First-principles data

Compound & Symmetry & System & Theory & Remark & Result & measured \\
\hline
BaMg3 & P63/mmc & - & GGA-PBEsol & - & cell volume per atom 32 Å³ per atom & - \\
PbBrI & P2_1/m, #11 & +2% biaxial strain in (100), no Poisson relaxation & rVV10 & - & ΔE vs. the undeformed cell 3.589 meV per atom; half-trace of the in-plane stress tensor (compression negative) 0.694 GPa & - \\
TiRhAl2 & P4mm, #99 & - & GGA-PBEsol & without LO-TO splitting & top zone-centre optical mode 340 cm-1 & - \\
strontium peroxide & Cmcm, #63 & (001) in-plane biaxial strain of +1% & r²SCAN & - & cell volume per atom 18 Å³ per atom & unstrained SrO2 (I4/mmm): volume 13.76 Å³/atom (diffraction) \\